At the PBE level, PtSeTe in P3m1 shows a DOS within ~0.2 eV of EF of 0.328 states/eV per atom and an avg. Fermi velocity vF of 5.046 10⁵ m/s.
At the PBE level, Co3Pd in No. 166 (-1.5% (0001) biaxial strain) shows a lattice strain perpendicular to the (0001) planes of 1.030 %.
At the LAK level, ideal β-cristobalite GeO2 shows a calculated energy gap of 3.83 eV. Experimentally, GeO2 (rutile, P42/mnm) has a band gap of 4.6 eV.
At the PBE+U level, NiHgCsF6 in No. 74 shows a unit-cell edge length a of 7.706 angstrom, a unit-cell edge length b of 7.751 angstrom and a c lattice constant of 10.43 angstrom.
At the optB88-vdW level, WSiC2 in No. 186 (ε_[11-20] = +3%, uniaxial) shows a DOS within ~0.2 eV of EF of 0.341 states/eV per atom.
According to r2SCAN, CdAs2O6 in No. 162 has a mean atomic volume of 11.1 A^3/atom. In experiments on it, the volume is 10.91 Å³/atom (293 K, diffraction).
At the PBEsol level, LiNbO3-type FeTiO3 (remark: doubtful) shows a DOS within ~0.2 eV of EF of 0.399 states/eV per atom and an electron spin polarization in an energy window around EF of -99.99 %.
At the PBEsol level, Ti2ThO6 in No. 15 (ε_[010] = +0.5%, uniaxial) shows a mh* (harmonic average over directions) of 2.280 m0, a strain energy Es of 0.175 meV atom⁻¹ and an axial stress under uniaxial loading (tensile positive) of 0.859 GPa.
At the MACE-MPA-0 (machine-learned potential) level, rock-salt AgCl in Fm-3m (-2% biaxial strain in the (111) plane) shows a mean atomic volume of 22.0 A^3/atom. In the lab, unstrained AgCl (Fm-3m) shows a volume of 21.33 Å³/atom (diffraction).
At the PBEsol level, Al2S3 in Cc (-3% biaxial strain in the (001) plane) shows a calculated energy gap of 2.64 eV. When unstrained Al2S3 (α, P61) is measured, the band gap is 4.1 eV (300 K).
At the PBE level, an isolated sheet of Ge2MoCrTe6 (-2% equibiaxial in-plane strain) shows a nearest-neighbor distance averaged over all atoms of 2.615 angstrom, a vertical height h between the lowest and highest atoms of 3.585 angstrom, a minimum first-shell distance around Ge of 2.419 angstrom and a longest Ge–X distance (X = first-shell neighbor) of 2.617 angstrom.
According to r2SCAN, VLi2K3F9 in No. 38 has a maximum atom-resolved spin moment of 1.570 μ_B.
According to HSE03, AlGaInAs3 in No. 156 (at the lattice parameters of InGaAlP3) has a calculated lowest direct band-gap energy E_dir of 1.385 eV.
According to LDA, ordered Ge0.125Si0.875 in No. 160 has a mh* (harmonic average over directions) of 0.201 m0.
According to PBEsol, Y2GeSiO7 in Cm (+1% biaxial strain in the (001) plane) has a mean atomic volume of 13.6 A^3/atom.
According to PBEsol, fluorite-type SrF2 (-1.2% (110) biaxial strain) (remark: without LO-TO splitting) has an ω_max(Γ) of 298 cm⁻¹. When unstrained SrF2 (fluorite, Fm-3m) is measured, the highest zone-centre phonon is 383 cm⁻¹ (300 K).
At the PBE+D3(BJ) level, BiSbTe3 in No. 12 (ordered C2/m structure with 56% unlike-atom pairs) (remark: doubtful: the gap is so narrow that the bands may be crossed or inverted) shows a calculated energy gap of 0.07 eV.
At the PBE level, MoNi4 in I4/m shows a DOS within ~0.2 eV of EF of 1.063 states/eV per atom.
According to CHGNet 0.3.0 (machine-learned potential), δ-WN in P-6m2 (+1% biaxial strain in the (0001) plane) has a strain energy Es of 2.200 meV atom⁻¹ and a direction-averaged in-plane stress σip (positive for tension) of 3.619 GPa.
At the PET-OMat-S (machine-learned potential) level, ordered Si0.5Ge0.5 in No. 166 (ε_[11-20] = +1%, uniaxial) shows a mean atomic volume of 22.1 A^3/atom.
At the MACE-MPA-0 (machine-learned potential) level, WTi in No. 65 (-0.8% (010) biaxial strain) (remark: without LO-TO splitting) shows an ω_max(Γ) of 226 cm⁻¹.
At the PBE level, Cd2Bi in P63/mmc (at 3 GPa) shows a mean atomic volume of 25.5 A^3/atom.
According to PBE, HfZrO4 in R-3m has a unit-cell edge length a of 3.611 angstrom, a c lattice constant of 17.69 angstrom, a ρ of 8.322 g/cm3 and a nearest-neighbor distance averaged over all atoms of 2.207 angstrom.
According to r2SCAN, In2Ag in No. 139 has a calculated energy gap of 0.00 eV. As measured, In2Ag (C16, I4/mcm) has a band gap of 0 eV (a metal, no gap).